DFT results

HSE03 run on Ru₅Ni₂ (112̄0) (No. 166), slab thickness = 6.6 Å finished: theoretical E_g = 0.00 eV
HSE06 run on Rb2PdO2 (Cmc21), (010) surface, 5.6 Å film finished: theoretical E_g = 1.29 eV
r²SCANh run on In₄Al₂AsSb₅ (No. 5) finished: theoretical E_g = 0.99 eV
HISS run on RbZnInAs₂ (100) (No. 12), slab thickness = 6.7 Å finished: theoretical E_g = 1.13 eV
HISS run on NdZnAsO (101) (No. 129), slab thickness = 3.6 Å finished: theoretical E_g = 2.40 eV [experimental value: bulk NdZnAsO (P4/nmm): band gap 1.9 eV (optical)]
vdW-DF-cx run on LaPdGeN (100) (No. 129), slab thickness = 7.9 Å finished: theoretical E_g = 0.00 eV
HSE06 run on InAl₂NP₂ (No. 44) finished: theoretical E_g = 1.72 eV
vdW-DF3-opt1 run on ScRuIn (No. 107) (remark: doubtful: the gap is so narrow that the bands may be crossed or inverted) finished: theoretical E_g = 0.10 eV
PBEsol run on SrMg₃La₂ (101) (No. 123), slab thickness = 15.1 Å finished: theoretical E_g = 0.00 eV
HSE06 run on Ca₄FeO₅ (100) (No. 87), slab thickness = 14.7 Å finished: theoretical E_g = 2.06 eV
r2SCAN run on LuInO₃ (001) (No. 62), slab thickness = 10.8 Å finished: theoretical E_g = 2.17 eV
HSE06 run on SrMgAg5, (100) film, about 7 Å thick, with Au for the outermost Ag finished: theoretical E_g = 0.00 eV
PBEsol run on Mg₂Zn₃Al₂, (010) film, slab thickness of about 10 Å, surface indexed in the ordered cell finished: theoretical E_g = 0.00 eV
HSE06 run on In₃Al₂NP₄ (010) (No. 8), slab thickness = 3.9 Å finished: theoretical E_g = 2.94 eV
PBEsol+D3(BJ) run on BeZnS₂, (010) film, parent-cubic {110} orientation, thickness of about 7 Å, with replacement of the outermost sulfur by tellurium finished: theoretical E_g = 2.16 eV
SG4 run on V₃Mo₂Rh (110) (No. 123), slab thickness = 6.4 Å finished: theoretical E_g = 0.00 eV